First-principles data

- monoclinic Rb4OsO4 [C2/m, no. 12]: TPSS magnetization M 0.22 μB per atom
- Mo2Co5NiAl4 [I4/mmm]: r2SCAN elastic modulus C33 282.5 GPa, elastic modulus C44 170.5 GPa, Poisson's ratio ν_H in the Hill approximation 0.266, longitudinal wave velocity of the polycrystalline aggregate 7.058 km/s, polycrystalline shear wave velocity 3.985 km/s, elastic Debye temperature θ_D 580.1 K
- hexagonal ordered Hf0.5Zr0.5 [P-6m2, no. 187], (0001) biaxial strain, ε = +2%: LDA average volume per atom 21.8 Å³/atom
- tetragonal Nb2Ge [I4/mcm, no. 140]: HSE06 calculated band-gap energy 0.00 eV; vs measured: Nb2Ge (phase not stated): band gap 0 eV (a metal, no gap)
- orthorhombic Mn3FeZn2Al2 [Fmmm, no. 69]: MACE-MPA-0 (machine-learned potential) heat of formation -0.14 eV/atom
- hexagonal CoPtNi6 [P-6m2, no. 187]: EAM (force field) average volume per atom 11.1 Å³/atom
- trigonal ordered GaSe0.625S0.375 [P3m1, no. 156], (0001) biaxial strain, ε = +1%: rev-vdW-DF2 average volume per atom 24.0 Å³/atom
- monoclinic ordered Sr0.5Ca0.5PdAl2Si [C2, no. 5], (100) biaxial strain, ε = +2.4%: r2SCAN+rVV10+SOC DOS within ~0.2 eV of E_F 0.262 states/eV per atom
- rhombohedral Cu6Ge [R-3m, no. 166]: LDA (remark: doubtful: it includes the strain energy of another functional's geometry) heat of formation 0.02 eV/atom
- trigonal SnPbMg2Se2Te2 [P3m1, no. 156], (0001) biaxial strain, ε = -1%: TASK CBM effective mass 0.48 m0
- CaAuGa6 [P4/mmm], at 15 GPa: r2SCAN volumetric strain -14.45 %
- rhombohedral Ag4Co3IrTe8 [R-3m, no. 166], -3% (0001) biaxial strain, out-of-plane dimension fixed: r2SCAN average distance from each atom to its closest neighbor 2.557 Å, minimum distance from Ag to its nearest neighbors 2.633 Å, distance from silver to the furthest atom in its first coordination sphere 2.651 Å
- monoclinic Be2F3I [Cm, no. 8], ε = +1.5% along [010], all other strain components zero: PET-OMAD-S+D3(BJ) (machine-learned potential) energy difference ΔE with respect to the unstrained lattice 1.326 meV per atom, axial stress under uniaxial loading (tensile positive) 1.525 GPa
- hexagonal La6InPb2 [P-62m, no. 189]: PET-OMat-S (machine-learned potential) elastic modulus C44 18.22 GPa, Poisson's ratio ν_H in the Hill approximation 0.364, longitudinal wave velocity of the polycrystalline aggregate 2.674 km/s, polycrystalline shear wave velocity 1.235 km/s, elastic Debye temperature θ_D 127.0 K
- SrLi2Au2Al2 [R-3m]: r2SCAN average volume per atom 21.1 Å³/atom
- monoclinic Co3Ag2Cu2 [Cm, no. 8]: PBEsol unit-cell parameter a 10.55 Å, lattice constant b 2.637 Å, cell parameter along the c axis 6.533 Å, calculated density 9.811 g/cc, average distance from each atom to its closest neighbor 2.467 Å, conventional unit cell angle β 104.6 °
- tetragonal Sr3TiFe2O9 [P4/mmm, no. 123]: PBEsol+SOC magnetization M 0.45 μB per atom
- B4 MgS, wurtzite-type initial configuration: r2SCAN-L average volume per atom 22.2 Å³/atom; vs measured: MgS (Fm-3m): volume 17.61 Å³/atom (diffraction)
- MgCu5Sn [P4/mmm], on the lattice of MgPt5Sn: r2SCAN DOS within ~0.2 eV of E_F 0.354 states/eV per atom
- tetragonal LuScSi [I4/mmm, no. 139], -3% (001) biaxial strain, out-of-plane dimension fixed: CHGNet 0.3.0 (machine-learned potential) energy difference ΔE with respect to the unstrained lattice 20.66 meV per atom, average in-plane stress (σ_xx + σ_yy)/2 (tensile > 0) -5.367 GPa
- WC-type MoC, ε_[1-100] = -2%, uniaxial: HSE06 DOS within ~0.2 eV of E_F 0.152 states/eV per atom, Fermi velocity averaged over the Fermi surface 6.330 10⁵ m/s
- Au4Sn [I4/m]: PET-OMAD-S (machine-learned potential) heat of formation -0.06 eV/atom
- trigonal In2AgAu3Sn3 [P3m1, no. 156]: r2SCAN average volume per atom 23.6 Å³/atom
- cubic CaPbSn2O6 [Fm-3m, no. 225]: r2SCAN average volume per atom 13.3 Å³/atom
- orthorhombic Mg2AlSi2 [Immm, no. 71], ε_[010] = -1.6%, uniaxial: HSE06 average volume per atom 17.9 Å³/atom
- orthorhombic TaS2 [Fmm2, no. 42]: PBEsol calculated band-gap energy 0.00 eV
- Ba3ZrTiRuO9 [Amm2]: HSE06 (remark: doubtful: it includes the strain energy of another functional's geometry) heat of formation -2.82 eV/atom
- orthorhombic In4GaB2P7 [Imm2, no. 44], (010) biaxial strain, ε = +3%: HSE12 calculated band-gap energy 1.36 eV
- trigonal ordered GaP0.5As0.375Sb0.125 [P3m1, no. 156], ε_[11-20] = +1%, uniaxial: r2SCAN average volume per atom 22.3 Å³/atom
- hexagonal TaRh3 [P63/mmc, no. 194]: r2SCAN K_0 285 GPa
- MgCu2F12 [P-4m2], at 2 GPa: rev-vdW-DF2 (remark: doubtful: the gap is so narrow that the bands may be inverted) directionally averaged hole effective mass (harmonic mean) 1.946 m0
- orthorhombic Ru2Co3Ga [Cmmm, no. 65]: vdW-DF-cx DOS within ~0.2 eV of E_F 1.080 states/eV per atom, spin polarisation near the Fermi level 1.24 %, maximum atom-resolved spin moment 0.794 Bohr magnetons